Calculated properties

[HSE06] NbV₈Mo (C2/m) (remark: doubtful: it includes the strain energy of another functional's geometry): formation energy per atom = 0.0 eV per atom
[revTPSS] KAu₂PO₄ (I4̄2m) (remark: doubtful: it includes the strain energy of another functional's geometry): formation energy per atom = -1.0 eV per atom
[SevenNet-l3i5 (machine-learned potential)] Eu₂Ni₃ (P3̄m1) (remark: doubtful: it relaxed to a cell whose proportions differ from the given one's by over 8%): second-order elastic constant C11 = 128.5 GPa, second-order elastic constant C12 = 58.23 GPa, second-order elastic constant C13 = 0.23 GPa, second-order elastic constant C33 = 1.34 GPa, second-order elastic constant C44 = 0.25 GPa
[v2-sregTM] NaAlS2 (R-3m), on the lattice of AgAlS2 (remark: doubtful): direction-averaged hole mass mh (harmonic mean) = 0.832 m0
[SOGGA] Hf₂Au₄Cd₃ (P3̄m1): formation energy per atom = -0.3 eV per atom
[r2SCAN] Fe2As2TeSe (P-1): mean atomic volume = 17 Å³/atom
[r2SCAN] Al5N3PAs (R3m), at 5 GPa: mean atomic volume = 14 Å³/atom
[HSE06] CrBrI₂ (Ama2) (remark: not the ground state): calculated band-gap energy = 1.6 eV
[OFR2] TiAl₂ (Cmcm): near-Fermi-level density of states (DOS, window half-width ≈ 0.2 eV) = 0.710 states/eV per atom
[GW (G0W0@r2SCAN)] C₂₀H₁₇ClN₂O₄ (P1), at p = 2 GPa: calculated smallest direct gap = 5.441 eV
[PET-OMat-S+D3(BJ) (machine-learned potential)] La₂TiN₂Se₂ (I4/mmm): modulus of rigidity (Hill average) = 61.72 GPa, Young's modulus E in the Hill approximation = 154.3 GPa, second-order elastic constant C11 = 224.7 GPa, second-order elastic constant C12 = 122.2 GPa, second-order elastic constant C13 = 41.21 GPa, second-order elastic constant C33 = 134.3 GPa
[LDA] Ru₇Al (P6̄m2): near-Fermi-level density of states (DOS, window half-width ≈ 0.2 eV) = 0.789 states/eV per atom
[r2SCAN] YV₂Al₄ (I4/mmm): density = 4.242 g/cm^3, avg. NN distance rNN = 2.659 Å, unit-cell edge length a = 6.720 Å, unit-cell parameter c = 5.180 Å, mean distance between the vanadium site and the 10 closest atoms = 2.721 Å
[r2SCAN+rVV10] ordered MgBeS₁.₅Te₀.₅ (Pmmm): calculated band-gap energy = 0.0 eV
[rVV10] C4H3BrN2 (P21/c), at 3 GPa: mean atomic volume = 11 Å³/atom; vs expt.: C4H3BrN2 (P21/c) at ambient pressure: volume 12.61 Å³/atom (193 K, diffraction)
[r2SCAN] Co₂Pt₂PdMn₂Ni (C2/m): longitudinal acoustic velocity (polycrystalline average) = 4.879 km s⁻¹, polycrystalline transverse sound velocity = 2.589 km s⁻¹, Debye temperature ΘD from the average sound velocity = 361.1 K